DFT results

ScBN2 [Aem2] by DFT-LDA (remark: doubtful: it includes the strain energy of another functional's geometry) → formation energy per atom -1.74 eV/atom
Cd4HgSe2Te3 [Imm2] by GGA-PBE → calculated smallest valence-to-conduction band gap at the same k-point 0.180 eV
InGaSe3 [P63/mmc] by PET-OMat-S (machine-learned potential) → elastic stiffness constant C44 22.90 GPa, νH 0.366, longitudinal sound velocity vl (polycrystalline) 3.670 km s⁻¹, S-wave velocity of the polycrystalline material 1.688 km s⁻¹, elastic-constant Debye temperature TD 191.4 K
MnFeCoGe [F-43m] by optB88-vdW → formation energy per atom -0.16 eV/atom
R-Nb2O5, +2% biaxial strain in (001), no Poisson relaxation by GGA-PBE (remark: doubtful) → E_strain 13.86 meV per atom
Ru2Co2Cu3Al7 [P4mm] by r²SCAN → magnetic moment per atom 0.04 μ_B/atom
W3MoO12 [P4/mmm], +2.4% isotropic strain within the (110) plane by r²SCAN → mean in-plane normal stress in the tension-positive convention 9.991 GPa
KNaMg2As2 [P4mm], +3% isotropic strain within the (100) plane by GGA-PBEsol → volume per atom 25.9 Å3/atom
Sc2InN3 [P-3m1] by r²SCAN → elastic stiffness constant C33 402.4 GPa, elastic stiffness constant C44 108.1 GPa, νH 0.237, longitudinal sound velocity vl (polycrystalline) 8.086 km s⁻¹, S-wave velocity of the polycrystalline material 4.749 km s⁻¹, elastic-constant Debye temperature TD 688.6 K
Ni4Cd3Ge3 [P2/m] by GGA-PBE → density of states N(E) averaged over approximately EF ± 0.2 eV 0.350 states/eV per atom
ScAlN2 [P3m1] by GGA-PBEsol (remark: without LO-TO splitting) → ω_max(Γ) 662 cm-1
trigonal MnBi2Se4 by rev-vdW-DF2 → formation energy per atom -0.35 eV/atom
K2NiF4-type Ba2RuO4, +1% uniaxial deformation along [100] by MACE-MPA-0 (machine-learned potential) → volume per atom 16.0 Å3/atom
CdZnTe2 [R3m], +2% isotropic strain within the (0001) plane by GGA-PBE → lattice strain perpendicular to the (0001) planes -1.272 %
Cu6AlGa [Pmm2] by GGA-PBEsol → theoretical density 8.258 g/cm3, average nearest-neighbor distance ⟨dNN⟩ 2.559 Å, cell parameter a 4.175 Å, lattice constant b 5.143 Å, c lattice constant 4.476 Å, average distance from the Ga site to its 12 nearest neighbors 2.573 Å
bcc In by LDA (VWN) → density of states N(E) averaged over approximately EF ± 0.4 eV 0.476 states/eV per atom
Li2AuAgSn2 [P-6m2], +2% biaxial strain in the (0001) plane, other dimensions held by RPBE+D3 → density of states N(E) averaged over approximately EF ± 0.2 eV 0.295 states/eV per atom, E_strain 7.432 meV per atom, mean in-plane normal stress in the tension-positive convention 2.681 GPa
Hf5Al2C3 [R-3m], +1.5% isotropic strain within the (0001) plane by PET-OMAD-S (machine-learned potential) → volume per atom 15.8 Å3/atom
willemite-II Si3N4, -1% uniaxial deformation along [001] by SevenNet-0 (machine-learned potential) → volume per atom 9.7 Å3/atom; vs expt.: unstrained Si3N4 (P63/m): volume = 10.40 Å³/atom (295 K, diffraction)
SrPbZrTiO6 [Pmm2], -1.5% uniaxial strain along [001] by HSE → calculated electronic band gap 3.71 eV
Pt2NiZn [C2/m] by PET-OMat-S (machine-learned potential) → bulk elastic modulus 190 GPa
CrTiCN [Pmmm], +4.5% [010]/[001] shear strain by r²SCAN → calculated electronic band gap 0.00 eV
Al2Cu [P-3m1], +1.5% isotropic strain within the (11-20) plane by EAM (force field) (remark: doubtful: it relaxed to a cell whose proportions differ from the given one's by over 8%) → volume per atom 15.4 Å3/atom; vs expt.: unstrained Al2Cu (I4/mcm): volume = 14.96 Å³/atom (diffraction)
AlB3As4 [Imm2] by PBE0@PBE → calculated smallest valence-to-conduction band gap at the same k-point 1.662 eV